Q: What does GGA-PBEsol give for Ruddlesden–Popper Sr3Co2O5Cl2 (ε_biax = +1% in the (001) plane)?
A: The volume is 14.6 Å³ per atom.
Measurements on unstrained Sr3Co2O5Cl2 (I4/mmm) find a volume of 15.33 Å³/atom (diffraction).

Q: What does GGA-PBE give for GaAlP2 in R3m?
A: The volume is 20.9 Å³ per atom.

Q: What does GGA-PBEsol give for HfZrO4 in Cmmm?
A: The volume is 12.6 Å³ per atom.

Task: estimate the PBE+D3(BJ) result for orthorhombic HgO.
Answer: volume 16.9 Å³ per atom
As measured, HgO (Pnma) has a volume of 16.07 Å³/atom (diffraction).